When monoclinic SnGe [C2/m] is calculated with GFN1-xTB (tight binding), the V/N is 28.2 Å3/atom. When rhombohedral Li2RbSb [R-3m] is calculated with AM05, the V/N is 30.1 Å3/atom. We ran HSE06 on Ca2AgIn [P4/mmm] and found that its V/N is 27.6 Å3/atom. When tetragonal AlCu2Ti3 [P4/mmm] is calculated with r2SCAN-L, the V/N is 14.8 Å3/atom. When monoclinic SnPbSTe [P21/m] is calculated with PBEsol, the V/N is 28.2 Å3/atom. When tetragonal Zr2Sc [I4/mmm] is calculated with r2SCAN+SOC, the V/N is 23.6 Å3/atom. When tetragonal GaCu2Pt [P4/mmm] is calculated with MACE-MPA-0 (machine-learned potential), the V/N is 13.5 Å3/atom. When AuAg2Zn [P4/mmm] is calculated with PET-OMAD-S (machine-learned potential), the V/N is 15.9 Å3/atom. When CaNiF6 [R-3] (+3% uniaxial strain along [1-100]) is calculated with PBEsol, the V/N is 13.3 Å3/atom. When tetragonal Ru2Ge3 (3 GPa) is calculated with PBEsol, the V/N is 14.8 Å3/atom. Measurements on Ru2Ge3 (P-4c2) at ambient pressure find a volume of 14.76 Å³/atom (diffraction). We ran SevenNet-l3i5 (machine-learned potential) on tetragonal Pt4Mn [I4/m] (remark: not the ground state) and found that its V/N is 15.1 Å3/atom. We ran PBEsol on trigonal In2AuPd2 [P3m1] and found that its V/N is 18.9 Å3/atom. When tetragonal CdMgGe2As4 [I-4] (3 GPa) is calculated with PET-OMat-S (machine-learned potential), the V/N is 24.6 Å3/atom. We ran PBEsol on Ba2SrCa [Pmmm] and found that its V/N is 51.1 Å3/atom. When monoclinic Al2Ga3InSb6 [Cm] is calculated with r2SCAN+SOC, the V/N is 30.1 Å3/atom. We ran HSE06 on orthorhombic Ge8SiC [Imm2] and found that its V/N is 20.1 Å3/atom. We ran PBEsol on monoclinic NbCuO3 [C2/m] ((001) plane strained biaxially by +2%) and found that its V/N is 14.3 Å3/atom. In experiments on unstrained NbCuO3 (C2/m), the volume is 13.54 Å³/atom (diffraction). When Al4P3Sb [R3m] is calculated with rev-vdW-DF2, the V/N is 22.9 Å3/atom. When tetragonal VGaLi2O4 [I-4] is calculated with HSEsol, the V/N is 10.8 Å3/atom. When Ga2AlBSb4 [P3m1] (-1% biaxial strain in the (0001) plane) is calculated with HSE06, the V/N is 25.7 Å3/atom. We ran TM on BaCu2Te2 [I4/mmm] and found that its V/N is 24.7 Å3/atom. When rhombohedral Cd7Se5Te2 [R-3m] is calculated with PET-MAD-S 1.6 (machine-learned potential), the V/N is 24.4 Å3/atom. We ran Stillinger-Weber (force field) on Zn2STe [P-4m2] (+0.8% uniaxial strain along [001]) and found that its V/N is 24.3 Å3/atom. We ran PET-OMAD-S (machine-learned potential) on RbSiH3 [P21/m] and found that its V/N is 17.0 Å3/atom.